DFT results

AM05 gives Ga$_{3}$AlN$_{3}$P in R3m, No. 160 (Cm ordering, 50% unlike pairs) a computed band gap of 0.27 eV.

HSE06 gives CdS in P3m1 a computed band gap of 2.20 eV. In experiments on CdS (P63mc), the band gap is 2.42 eV (bulk).

PBEsol gives TiNi$_{6}$Zn in P$\bar{6}$m2, No. 187 a computed band gap of 0.00 eV.

optB88-vdW gives Y$_{12}$InSn$_{3}$ in P4/mmm, No. 123 a computed band gap of 0.00 eV.

HISS gives Au$_{8}$Zn$_{2}$Ga in C2/m, No. 12 a computed band gap of 0.00 eV.

r2SCAN gives an isolated sheet of ordered AgBr$_{0.5}$I$_{0.5}$ a computed band gap of 2.13 eV.

r2SCAN gives α-elemental iron (uud spin arrangement) a computed band gap of 0.00 eV. In the lab, Fe (Im-3m) shows a band gap of 0 eV (a metal, no gap).

r2SCAN predicts that PtIrGeSi in Pm (-1.5% biaxial strain in the (010) plane) has a computed band gap of 0.00 eV.

vdW-DF2 gives scheelite-type LuVO4 in I41/a (+3% uniaxial strain along [110]) a computed band gap of 2.41 eV. In experiments on unstrained LuVO4 (I41/amd), the band gap is 3.87 eV (luminescence excitation spectra).

HSE06 predicts that Mn2Ta2CSi2 in I4/mmm has a computed band gap of 0.00 eV.

PBEsol gives MgPb$_{3}$TeS$_{2}$Se in P1, No. 1 (at 1 GPa) a computed band gap of 0.29 eV.

N12-SX gives 1T-SnSe2 in P-3m1 (+1.5% biaxial strain in the (10-10) plane, other dimensions held) a computed band gap of 1.40 eV. In the lab, SnSe2 (P-3m1) shows a band gap of 1.0 eV (n-type).